As2Se7Sr10 (P21/c, no. 14) by r²SCAN → E_form -2.09 eV per atom
radium bismuth oxide (RaBiO3) (Pm-3m, no. 221) by r2SCAN+rVV10 → E_form -2.02 eV per atom
(NO2)8Cu(PF6)7F6 (Cmmm) by HSE06+D3 → E_form -1.73 eV per atom
potassium copper hafnium selenide (KCuHfSe3) (P21/m, no. 11) by r²SCAN → E_form -1.30 eV per atom
LiCa6Cu5BiP5 (P-62m) by r2SCANh → E_form -0.96 eV per atom
titanium molybdenum nitride (Ti18Mo6N23) (Pmmm, no. 47) by r²SCAN → E_form -1.57 eV per atom
OsIr2 intermetallic (Immm, no. 71) by r²SCAN → E_form 0.00 eV per atom
cerium boride (CeB2) (P6/mmm, no. 191) by r²SCAN → E_form -0.53 eV per atom
HIrRu3Te8 (P-1, no. 2), NM calculation by r²SCAN → E_form -0.23 eV per atom
Mn5RhIr4Pd (I4mm) by r²SCAN → E_form -0.42 eV per atom
BO4Sb (I41/amd, no. 141) by r²SCAN → E_form -1.79 eV per atom
delafossite AgAlO2 (R-3m) by r²SCAN → E_form -2.19 eV per atom
NaY7Si8 (Pmmn) by r²SCAN → E_form -0.79 eV per atom
Be24C9N4 (P-3m1) by r²SCAN → E_form -0.46 eV per atom
InO4P (I41/a, no. 88) by r²SCAN → E_form -2.17 eV per atom
β-SiZr (Cmcm, no. 63) by r²SCAN → E_form -0.98 eV per atom; vs lab value: SiZr (phase not stated): formation enthalpy -0.802 eV/atom (298 K)
Cd2TeI2 (I-4m2) by r2SCAN+rVV10 → E_form -0.61 eV per atom
vanadium carbide (V3C2) (R-3c, no. 167) by PBEsol → E_form -0.56 eV per atom
nickel titanium tantalum oxide (Ni8Ti7TaO24) (R3, no. 146) by r²SCAN → E_form -2.44 eV per atom
Ti4Co7Si4 (P-43m) by r²SCAN → E_form -0.67 eV per atom
SiSe2 (Pna21) by r²SCAN → E_form -0.48 eV per atom; vs lab value: SiSe2 (Ibam): formation enthalpy -180 kJ/mol (298 K, thermochemical tables)
Ho3Cu3AlSi2 (Amm2) by r²SCAN → E_form -0.63 eV per atom
Ca15Ge9O32 (P1, no. 1) by r²SCAN → E_form -2.70 eV per atom
zirconium aluminum germanide (Zr3Al2Ge) (Cmcm, no. 63) by r²SCAN → E_form -0.68 eV per atom
NaCa3Mn4HSi8O23 (P1) by r2SCAN+U → E_form -2.87 eV per atom
MgSeO3·3H2O (P213, no. 198) by PBEsol → E_form -1.28 eV per atom
Pt5SnBi intermetallic (I4/mmm, no. 139) by r²SCAN → E_form -0.29 eV per atom
F12H12KN3Sn4 (R3, no. 146) by r²SCAN → E_form -1.61 eV per atom
cesium dysprosium rhodium germanide (CsDyRh4Ge4) (P4/mmm, no. 123) by r²SCAN → E_form -0.71 eV per atom
N4Si2Ti (P63/mmc, no. 194) by r²SCAN → E_form -1.25 eV per atom
GdGeLiN4Si (I-4, no. 82) by HSE06 → E_form -0.96 eV per atom
Pb2Lu2O7 (Fd-3m) by r²SCAN → E_form -2.25 eV per atom